Computed values

[HSE06] La3HfBi5 (space group P63/mcm), Y_La, 1 in every 12 substituted: substitution energy = 0.6 eV
[LDA] rubidium superoxide (space group C2/c), (010) face, film thickness 6.8 Å: workfunction = 3.6 eV
[rMS-RPBEl] Mo3VS3Te5 (space group P1): density of states within about 0.4 eV of the Fermi energy = 0.323 states/eV per atom
[PBEsol+D3(BJ)] MgZn7S7Se (space group P3m1), V_Zn^× (site 2 of 7), 48-atom supercell (remark: doubtful: the moment doesn't fit the electron count, so bands are partly filled on this k-mesh): cell spin magnetic moment = 0.701 μ_B, maximum site-projected spin moment = 0.157 μ_B
[PBEsol] RuFeP2 (space group Pmc21): mean atomic volume = 12 A^3/atom
[r2SCAN] ZrNi2Si2 (space group I4/mmm), Co_Ni, 1 in every 10 substituted: unit cell dimension a = 3.746 angstrom, lattice parameter c = 9.664 angstrom, mean dopant-site bond length (CN = 4) = 2.255 angstrom, volumetric strain based on volume per atom = 0.001 %
[PBEsol] Li2Ba2ZrS5 (space group C2/m), (010) face, film thickness 8.0 Å: electron affinity χ = 2.9 eV
[PBEsol] CdS (space group R3m), (11-20) surface, 6.2 Å film: electron affinity χ = 4.1 eV; vs lab value: CdS (P63mc): electron affinity 4.8 eV (single crystal, photoemission)
[rev-vdW-DF2] niobium diselenide (space group P63/mmc), Sc_Nb (site 2 of 2), 1 in every 12 substituted: density of states within about 0.4 eV of the Fermi energy = 0.603 states/eV per atom
[PBEsol] Y2Pt10Al3Ga (space group Amm2): density of states within about 0.4 eV of the Fermi energy = 0.238 states/eV per atom, energy of mixing ΔE_mix (reference states: YPt5Al2 and YPt5Ga2, both in space group I4/mmm) = -0.066 meV per atom
[HSE06] Sc2Pd2Ge3 (space group Cmcm), (010) surface, 8.8 Å film (remark: doubtful: it includes the strain energy of another functional's geometry): surface energy γ = 1.0 J/m^2
[LDA] ScCuOS (space group P4/nmm), (101) face, film thickness 9.9 Å: calculated smallest direct gap = 1.635 eV